DFT results

| Formula | Space group | System | experimental value | Functional | Result |
|---|---|---|---|---|---|
| Be | No. 194 | - | C33 349 GPa (single crystal), C44 162.5 GPa (single crystal, 298 K, adiabatic), Poisson's ratio 0.032 (polycrystal, 295 K), longitudinal speed of sound 12800 m/s, or 12.8 km/s (293 K), transverse speed of sound 8.88 km/s (isotropic), Debye temperature 1440 K (hcp) | DFT (PBEsol) | elastic stiffness c33 382.6 GPa; elastic stiffness c44 168.2 GPa; Poisson's ratio (Voigt–Reuss–Hill average) 0.055; polycrystalline longitudinal elastic wave velocity v_l 13.23 km/s; S-wave velocity of the polycrystalline material 9.076 km/s; θ_D from the mean sound velocity 1480 K |
| Ta3NbC4 | No. 123 | - | - | DFT (PBEsol) | elastic stiffness c33 780.6 GPa; elastic stiffness c44 173.6 GPa; Poisson's ratio (Voigt–Reuss–Hill average) 0.238; polycrystalline longitudinal elastic wave velocity v_l 6.962 km/s; S-wave velocity of the polycrystalline material 4.080 km/s; θ_D from the mean sound velocity 606.1 K |
| ScAlN2 | No. 129 | - | - | DFT (PBEsol) | elastic stiffness c33 433.8 GPa; elastic stiffness c44 200.2 GPa; Poisson's ratio (Voigt–Reuss–Hill average) 0.192; polycrystalline longitudinal elastic wave velocity v_l 10.40 km/s; S-wave velocity of the polycrystalline material 6.421 km/s; θ_D from the mean sound velocity 982.9 K |
| Ru2GeHf | P4/mmm | - | - | DFT (PBEsol) | elastic stiffness c33 397.9 GPa; elastic stiffness c44 50.11 GPa; unscreened plasma energy averaged over polarisation directions 3.266 eV; in-plane Drude plasma frequency 3.773 eV; c-axis Drude plasma frequency 1.879 eV; bulk resistivity × MFP, directional mean 26.82 10⁻¹⁶ Ω m² |
| Ta3Ru2Ga | No. 123 | - | - | DFT (r2SCAN) | elastic stiffness c33 279.9 GPa; elastic stiffness c44 67.64 GPa; unscreened plasma energy averaged over polarisation directions 4.168 eV; in-plane Drude plasma frequency 4.758 eV; c-axis Drude plasma frequency 2.612 eV; bulk resistivity × MFP, directional mean 13.61 10⁻¹⁶ Ω m² |
| In2GaN3 | No. 164 | under biaxial strain of +1% in the (0001) plane | - | DFT (PBEsol) | elastic stiffness c33 370.1 GPa; elastic stiffness c44 100.0 GPa; E(ε) − E(0) 2.674 meV/atom; average in-plane normal stress (+ tensile, − compressive) 4.141 GPa; Poisson's ratio (Voigt–Reuss–Hill average) 0.300; polycrystalline longitudinal elastic wave velocity v_l 5.974 km/s |
| SrAl2Si2 | No. 164 | - | - | DFT (PBEsol) | elastic stiffness c33 103.5 GPa; elastic stiffness c44 34.76 GPa; Poisson's ratio (Voigt–Reuss–Hill average) 0.242; polycrystalline longitudinal elastic wave velocity v_l 6.197 km/s; S-wave velocity of the polycrystalline material 3.615 km/s; θ_D from the mean sound velocity 425.5 K |
| TiTaWC3 | No. 107 | - | - | DFT (PBEsol) | elastic stiffness c33 704.5 GPa; elastic stiffness c44 173.8 GPa; unscreened plasma energy averaged over polarisation directions 6.107 eV; in-plane Drude plasma frequency 6.946 eV; c-axis Drude plasma frequency 3.922 eV; bulk resistivity × MFP, directional mean 9.422 10⁻¹⁶ Ω m² |
| Ta2NbC3 | No. 139 | - | - | DFT (r2SCAN) | elastic stiffness c33 734.9 GPa; elastic stiffness c44 192.0 GPa; unscreened plasma energy averaged over polarisation directions 7.099 eV; in-plane Drude plasma frequency 8.133 eV; c-axis Drude plasma frequency 4.347 eV; bulk resistivity × MFP, directional mean 8.851 10⁻¹⁶ Ω m² |
| CsBrF6 | No. 148 | - | - | DFT (PBEsol) | elastic stiffness c33 28.83 GPa; elastic stiffness c44 3.33 GPa; Poisson's ratio (Voigt–Reuss–Hill average) 0.266; polycrystalline longitudinal elastic wave velocity v_l 2.251 km/s; S-wave velocity of the polycrystalline material 1.272 km/s; θ_D from the mean sound velocity 160.4 K |
| VW3N4 | P-6m2 | - | - | DFT (PBEsol) | elastic stiffness c33 795.3 GPa; elastic stiffness c44 163.9 GPa; Poisson's ratio (Voigt–Reuss–Hill average) 0.271; polycrystalline longitudinal elastic wave velocity v_l 6.888 km/s; S-wave velocity of the polycrystalline material 3.858 km/s; θ_D from the mean sound velocity 600.3 K |
| Ti3Mo3Al2 | No. 155 | - | - | DFT (PBEsol) | elastic stiffness c33 264.9 GPa; elastic stiffness c44 66.77 GPa; Poisson's ratio (Voigt–Reuss–Hill average) 0.342; polycrystalline longitudinal elastic wave velocity v_l 6.193 km/s; S-wave velocity of the polycrystalline material 3.037 km/s; θ_D from the mean sound velocity 408.5 K |
| RbYS2 | No. 166 | - | - | DFT (PBEsol) | elastic stiffness c33 83.52 GPa; elastic stiffness c44 28.25 GPa; Poisson's ratio (Voigt–Reuss–Hill average) 0.244; polycrystalline longitudinal elastic wave velocity v_l 4.762 km/s; S-wave velocity of the polycrystalline material 2.772 km/s; θ_D from the mean sound velocity 307.4 K |
| BaGaGeH | No. 156 | - | - | DFT (PBEsol) | elastic stiffness c33 63.28 GPa; elastic stiffness c44 43.70 GPa; Poisson's ratio (Voigt–Reuss–Hill average) 0.189; polycrystalline longitudinal elastic wave velocity v_l 4.228 km/s; S-wave velocity of the polycrystalline material 2.618 km/s; θ_D from the mean sound velocity 314.2 K |
| YCo2Si2 | No. 139 | - | - | DFT (PBEsol) | elastic stiffness c33 253.3 GPa; elastic stiffness c44 118.4 GPa; Poisson's ratio (Voigt–Reuss–Hill average) 0.237; polycrystalline longitudinal elastic wave velocity v_l 6.915 km/s; S-wave velocity of the polycrystalline material 4.057 km/s; θ_D from the mean sound velocity 552.9 K |
| GaBP2 | No. 156 | - | - | DFT (PBEsol) | elastic stiffness c33 310.8 GPa; elastic stiffness c44 66.13 GPa; Poisson's ratio (Voigt–Reuss–Hill average) 0.207; Vickers hardness (empirical model) 12.31 GPa; polycrystalline longitudinal elastic wave velocity v_l 7.617 km/s; S-wave velocity of the polycrystalline material 4.630 km/s |
| TiWCo6 | No. 187 | - | - | DFT (PBEsol) | elastic stiffness c33 538.5 GPa; elastic stiffness c44 127.6 GPa; Poisson's ratio (Voigt–Reuss–Hill average) 0.278; polycrystalline longitudinal elastic wave velocity v_l 6.545 km/s; S-wave velocity of the polycrystalline material 3.631 km/s; θ_D from the mean sound velocity 540.4 K |
| ZrGeC2 | No. 160 | - | - | DFT (PBEsol) | elastic stiffness c33 314.9 GPa; elastic stiffness c44 11.01 GPa; Poisson's ratio (Voigt–Reuss–Hill average) 0.373 |
| InAlO3 | No. 160 | under biaxial strain of +1.2% in the (0001) plane | - | DFT (PBEsol) | elastic stiffness c33 308.9 GPa; elastic stiffness c44 104.1 GPa; E(ε) − E(0) 3.091 meV/atom; average in-plane normal stress (+ tensile, − compressive) 4.057 GPa; Poisson's ratio (Voigt–Reuss–Hill average) 0.300; polycrystalline longitudinal elastic wave velocity v_l 7.254 km/s |
| HfNbC2 | No. 141 | - | - | DFT (r2SCAN) | elastic stiffness c33 595.3 GPa; elastic stiffness c44 188.9 GPa; Poisson's ratio (Voigt–Reuss–Hill average) 0.199; polycrystalline longitudinal elastic wave velocity v_l 7.351 km/s; S-wave velocity of the polycrystalline material 4.509 km/s; θ_D from the mean sound velocity 650.5 K |
| Ta2Mo2CN | No. 119 | - | - | DFT (PBEsol) | elastic stiffness c33 430.7 GPa; elastic stiffness c44 137.0 GPa; unscreened plasma energy averaged over polarisation directions 4.303 eV; in-plane Drude plasma frequency 4.262 eV; c-axis Drude plasma frequency 4.385 eV; bulk resistivity × MFP, directional mean 12.25 10⁻¹⁶ Ω m² |
| CaPt5 | P6/mmm | - | - | DFT (PBEsol) | elastic stiffness c33 404.9 GPa; elastic stiffness c44 79.13 GPa; Poisson's ratio (Voigt–Reuss–Hill average) 0.309; polycrystalline longitudinal elastic wave velocity v_l 4.404 km/s; S-wave velocity of the polycrystalline material 2.314 km/s; θ_D from the mean sound velocity 295.0 K |
| TaVN | No. 129 | - | - | DFT (PBEsol) | elastic stiffness c33 503.6 GPa; elastic stiffness c44 131.8 GPa; unscreened plasma energy averaged over polarisation directions 5.038 eV; in-plane Drude plasma frequency 5.742 eV; c-axis Drude plasma frequency 3.192 eV; bulk resistivity × MFP, directional mean 11.29 10⁻¹⁶ Ω m² |
| Ga4As3Sb | No. 121 | - | - | DFT (PBEsol) | elastic stiffness c33 100.7 GPa; elastic stiffness c44 49.88 GPa; Poisson's ratio (Voigt–Reuss–Hill average) 0.245; Vickers hardness (empirical model) 5.953 GPa; polycrystalline longitudinal elastic wave velocity v_l 4.652 km/s; S-wave velocity of the polycrystalline material 2.703 km/s |